Computed values

Al4S3Se3 (space group P2/m) by PBE+D3(BJ) (remark: doubtful) => m_e* 0.29 m₀
B1 Co3 Fe1 Gd1 (space group P6/mmm) by PBE+U => lattice parameter a 5.082 angstrom, c-axis lattice parameter 6.798 angstrom
Cu2NiSe3 (space group P-6m2), at 1.5 GPa by DFT-PBE (remark: doubtful) => net spin moment 0.1 μ_B/atom
rutile-type ferrous fluoride, using the MnF2 cell parameters by DFT-PBEsol (remark: doubtful) => calculated bandgap energy 0.0 eV
O8 Ti3 V1 (space group Cm), (001) in-plane biaxial strain of -1% by DFT-PBE => net spin moment 0.1 μ_B/atom
Li4CrMn3O8 (space group P-1) by PBE+U => net spin moment 0.1 μ_B/atom
LiH (space group Fm-3m) by DFT-r2SCAN => formation energy -0.5 eV atom⁻¹ [measured: formation enthalpy -90.54 kJ/mol (powder, 298.15 K, National Bureau of Standards evaluation of thermochemical measurements)]
Cr1 Mo7 N8 (space group Pmm2) by MACE-MPA-0 (machine-learned potential) => formation energy -0.4 eV atom⁻¹
Cd2 Hg1 S3 (space group Imm2), (001) in-plane biaxial strain of -2.25% by DFT-r2SCAN (remark: without LO-TO splitting) => highest phonon wavenumber at q = 0 (without LO–TO splitting) 293 cm-1
half-Heusler IrMnSb, uniaxially strained by -1.2% along [001] by DFT-PBEsol => V/N 18 Å³/atom
In3 N4 Ti1 (space group Pm-3m) by SevenNet-l3i5 (machine-learned potential) => bulk modulus K 194 GPa
Ga1 In3 O6 (space group R-3), ordered R-3 structure with 50% unlike-atom pairs by DFT-PBE => formation energy -1.6 eV atom⁻¹
ZrSSe (space group P3m1) by PBE+D3(BJ) => stiffness matrix element C33 49.26 GPa, stiffness matrix element C44 14.00 GPa
Li1 Nb1 S3 (space group R3c) by PBE0@PBE => calculated E_g^dir 2.619 eV
O8 Si2 Sn1 Zr1 (space group Immm) by DFT-PBEsol => V/N 10 Å³/atom
LaTaO4 (space group P-4m2) by DFT-r2SCAN => calculated bandgap energy 2.4 eV
I2 Na1 Tl1 (space group P4/mmm) by DFT-PBEsol (remark: without LO-TO splitting) => highest phonon wavenumber at q = 0 (without LO–TO splitting) 108 cm-1
BaSrZrNbO6 (space group F-43m) by DFT-r2SCAN => formation energy -3.4 eV atom⁻¹
NiPS3 (space group C2/m), +2.4% uniaxial strain along [010] by PBE+D3(BJ) (remark: not the ground state) => net spin moment 0.4 μ_B/atom
VMoN2 (space group P-3m1), -1.2% biaxial strain in the (0001) plane by MACE-MPA-0 (machine-learned potential) => ΔE vs. the undeformed cell 5.209 meV per atom, average in-plane stress (tensile positive) -7.497 GPa
Cr1 Fe1 Pd1 Pt1 (space group Pmm2), shear strain of +3.38% between the [001] and [010] directions by CHGNet 0.3.0 (machine-learned potential) => ΔE vs. the undeformed cell 1.823 meV per atom, shear stress τ 1.329 GPa
Bi1 Se1 Te1 Tl1 (space group C2/m) by DFT-HSE06 => calculated bandgap energy 0.7 eV
Cu1 Li2 O8 W2 (space group P-1), uniaxially strained by +3% along [100] by DFT-PBE => V/N 11 Å³/atom [measured: unstrained Cu1 Li2 O8 W2 (P-1): volume 10.64 Å³/atom (diffraction)]
zinc-blende TiC (space group F-43m) by PET-OMat-S (machine-learned potential) => Hill shear modulus 50.53 GPa, Hill Young's modulus E_H 137.1 GPa, stiffness matrix element C11 204.1 GPa, stiffness matrix element C12 136.6 GPa, stiffness matrix element C44 66.24 GPa, ν_VRH 0.356 [measured: TiC (Fm-3m): shear modulus 178 GPa (ceramic, 96% dense, pulse-echo ultrasonic), Young's modulus 440 GPa, Poisson's ratio 0.19 (bulk value)]
Hg4 Se3 Te1 (space group P3m1) by DFT-r2SCAN => bulk modulus K 47 GPa
Ba2 O6 Ti1 Zr1 (space group P4/mmm), (100) in-plane biaxial strain of +1% by DFT (LDA) => m_e* 0.60 m₀
Co1 Mn1 Pd1 Pt1 (space group Pmmm) by revPBE => net spin moment 1.4 μ_B/atom
Cr1 Na1 S4 Te1 (space group P2/m) by DFT-PBE => average distance from the Te site to its 6 nearest neighbors 2.654 angstrom
CsTlP2S6 (space group Imm2) by PBE0@PBE => calculated bandgap energy 3.5 eV
SnSiGe2 (space group I-42d), -3% biaxial strain in the (001) plane by GFN1-xTB (tight binding) => ΔE vs. the undeformed cell 14.80 meV per atom, average in-plane stress (tensile positive) -3.217 GPa
Cs2 F12 Zn3 Zr1 (space group R-3m), under biaxial strain of +3.6% in the (0001) plane, other dimensions fixed by DFT-HSE06 => calculated E_g^dir 5.969 eV
CeMg2Si2-type BaPd2As2 by revPBE => density of states N(E) averaged over approximately E_F ± 0.2 eV 0.386 states/eV per atom